Task: estimate the MEAM (force field) result for tetragonal Mn₅Fe₂Co₃ in P4/mmm, tetragonal (+1% (100) biaxial strain).
Answer: mean atomic volume 11.7 Å3/atom

In the lab, SrAgAs (P63/mmc) shows a volume of 24.55 Å³/atom (diffraction).
Task: estimate the PET-MAD-S 1.6 (machine-learned potential) result for tetragonal SrAgAs in I4₁md, tetragonal.
Answer: mean atomic volume 25.5 Å3/atom

Task: estimate the LDA result for monoclinic WAs₂ in C2/m, monoclinic (-1.2% (100) biaxial strain).
Answer: mean atomic volume 16.1 Å3/atom

Q: What does HSE06 give for tetragonal CeIrGe₃ in I4mm, tetragonal?
A: The mean atomic volume is 19.6 Å3/atom.

Task: estimate the M06-SX result for Rb2NaFeBr6 in Fm-3m (remark: not the ground state).
Answer: mean atomic volume 31.5 Å3/atom

Q: What does HSE12 give for FeNi7B4 in Cmm2 (remark: doubtful)?
A: The mean atomic volume is 8.8 Å3/atom.

Task: estimate the vdW-DF3-opt1 result for tetragonal Pd₈Cu in I4/mmm, tetragonal.
Answer: mean atomic volume 14.5 Å3/atom

Task: estimate the r2SCAN result for rhombohedral Y₃Cd₂Al₇ in R3̄m, rhombohedral.
Answer: mean atomic volume 20.1 Å3/atom

Task: estimate the SCAN+rVV10 result for cubic CSe₂ in Pa3̄, cubic.
Answer: mean atomic volume 29.3 Å3/atom

Q: What does HSE06 give for rhombohedral Mg₂Cd₅Te₇ in R3m, rhombohedral (+1.5% (0001) biaxial strain)?
A: The mean atomic volume is 35.5 Å3/atom.

As measured, C2H2BClF3N (P-1) has a volume of 12.98 Å³/atom (173 K, diffraction).
Task: estimate the r2SCAN+D3(BJ)-ATM result for triclinic C₂H₂BClF₃N in P1̄, triclinic.
Answer: mean atomic volume 12.2 Å3/atom

Task: estimate the vdW-DF2 result for trigonal Hf₅TaVC₃ in P3m1, trigonal (at a pressure of 4.5 GPa).
Answer: mean atomic volume 16.3 Å3/atom

Q: What does LDA give for SnGeSe2 in P4/mmm?
A: The mean atomic volume is 23.4 Å3/atom.

Task: estimate the PBEsol result for monoclinic Sn₂SiSe₃S in Cc, monoclinic.
Answer: mean atomic volume 27.3 Å3/atom

Q: What does LDA+U give for rhombohedral CdCo₃O₄ in R3̄m, rhombohedral?
A: The mean atomic volume is 9.7 Å3/atom.

Q: What does HSE03 give for Y2TaNbPb2 in P-4m2?
A: The mean atomic volume is 24.4 Å3/atom.